compound & space group & system & theory & remark & result & experimental value \\
\hline
Ba₂Cu₄NiSr₃ & Cmcm & - & r²SCAN & - & shear elastic modulus 13 GPa; Young's modulus (Y) 33 GPa & - \\
B₂LiMgN₄Y & P2/m & - & r²SCAN & - & electronic dielectric permittivity εel (r2SCAN meta-GGA) 3.83 & - \\
BiCl₂FS₄W₂ & P1 & - & HSE06 & - & calculated direct gap Eg^dir 2.13 eV & - \\
In₂K₂La₅Te₆ & P-3m1 & - & GGA-PBEsol & - & bulk modulus K 37 GPa & - \\
Y2AlGe & P21/m & (111) surface & r²SCAN & - & WF 3.73 eV & - \\
NbRe₂Ta₂W₄ & I4/mmm & (219) surface plane & r²SCAN & - & γ_surf 3.62 J/m2 & - \\
Ca₂O₆PbZr & R-3 & (10-14) surface plane & r²SCAN & - & γ_surf 1.05 J/m2 & - \\
CdNbW₈ & C2/m & - & r²SCAN & - & ΔHf 0.03 eV atom⁻¹ & - \\
ZnO & F-43m & ion: O, by: vacancy, directions: 1 & a learned potential (on structures that it relaxed and DFT didn't) & - & MLIP migration energy for vacancy-mediated O diffusion along the most favorable pathway 1.47 eV & - \\
Bi₁₄Br₁₆Pd & P-1 & - & a search for hops corrected in HSE06 (with a learned potential, which alone relaxed some or all structures) & here with no correction for the supercell's size & Br vacancy migration barrier along the lowest-energy path (HSE06) 0.59 eV & - \\
B₂CaO₆Ti & R-3 & Cu interstitial (Cuᵢ) & the study of a defect (r2SCAN, against HSE06's band edges) & - & mid-gap defect formation energy in the most favourable chemical-potential limit 2.05 eV; formation energy of interstitial Cu at mid-gap, referenced to elemental Cu 2.05 eV & - \\
Ba4Ta6O19 & I23 & - & r²SCAN & - & density 7.24 g/cc; decomposition energy ΔEd (compound minus competing phases) 38 meV/atom; crystal binding energy relative to isolated atoms 7.04 eV atom⁻¹ & - \\
CaN₃SiTi₃V & Cmcm & - & r²SCAN & - & maximum on-site magnetic moment 1.36 μB; saturation magnetisation μ_0M_s 0.00 T; magnitude of the spin polarization at the Fermi level 0.00 %; magnetic energy difference ΔE = E_other − EFM (lowest-energy other order) -109 meV per magnetic atom & - \\
KLu2CuS4 & Cmcm & - & r²SCAN & - & bulk modulus K 61 GPa & - \\
orthorhombic LaFeO3 & Pnma & - & r2SCAN+U+rVV10 & - & ΔHf -2.87 eV atom⁻¹ & formation enthalpy -1374 kJ/mol (298 K) \\
Pt2SnBi & P-6m2 & - & r2SCAN+rVV10 & - & shear elastic modulus 39 GPa; Young's modulus (Y) 107 GPa & - \\